formula; symmetry; system; observed; method; remark; B0 [GPa]
KTlPdClBr3; Pm; -; -; DFT (PBEsol); -; 14
tetragonal Bi₃O₄Br; P4/mmm; -; -; SevenNet-0 (machine-learned potential); -; 52
tetragonal YNbGa; P4/nmm; -; -; DFT (PBEsol); -; 92
rhombohedral Sr₄SnTe₅; R3̄m; -; -; DFT (PBEsol); -; 37
SrMgAu2Al2; P-3m1; -; -; DFT (PBEsol); -; 68
triclinic Cu₂CdGeSeS₃; P1; -; -; DFT (PBEsol); -; 75
rhombohedral ScSbCo₂O₆; R3; -; -; PET-OMat-S (machine-learned potential); not the ground state; 166
monoclinic CaZn₂PBr₃; Pm; -; -; PET-OMAD-S+D3(BJ) (machine-learned potential); -; 36
MgSO4; Cmcm; at 7.5 GPa; MgSO4 (Cmcm): bulk modulus 64.11 GPa (neutron powder diffraction to 6.4 GPa at room temperature); DFT-LDA; -; 120
monoclinic Mg₂PbGeP₂As₂; C2; -; -; vdW-DF2; -; 43
triclinic PbHfSe₃; P1̄; -; -; DFT (PBEsol); -; 28
tetragonal Ba₃InO₄F; I4/mcm; -; -; DFT (PBEsol); -; 75
monoclinic InGa₃Al₂P₆; Cm; -; -; PET-OMAD-S (machine-learned potential); -; 77
InTe; Fm-3m; -; bulk modulus 69.7 GPa (6-coordinate); DFT (PBEsol); -; 50
tetragonal TiNb₂Al₂; P4/mbm; -; -; DFT (PBEsol); -; 150
tetragonal ZrVGa; I4/mmm; -; -; HSE06 hybrid DFT; -; 144
tetragonal TiCd₂Sn; P4/mmm; -; -; PET-OMAD-S (machine-learned potential); -; 84
monoclinic K₂ZnCdSTe₂; Cm; -; -; DFT (PBEsol); -; 21
monoclinic ordered Hg₀.₅Zn₀.₅Se₀.₂₅S₀.₇₅; C2; -; -; PET-OMAD-S (machine-learned potential); -; 64
triclinic InAsSSe₃; P1; -; -; DFT (PBEsol); -; 21
tetragonal RhCo₃Zn₄; P4/mmm; -; -; DFT (PBEsol); -; 184
cubic MgLa₃O; Pm3̄m; -; -; MACE-MPA-0 (machine-learned potential); -; 52
hexagonal YZr₃; P6̄m2; -; -; PET-OMat-S (machine-learned potential); -; 74
InAlBSb3; Cm; -; -; DFT (PBEsol); -; 60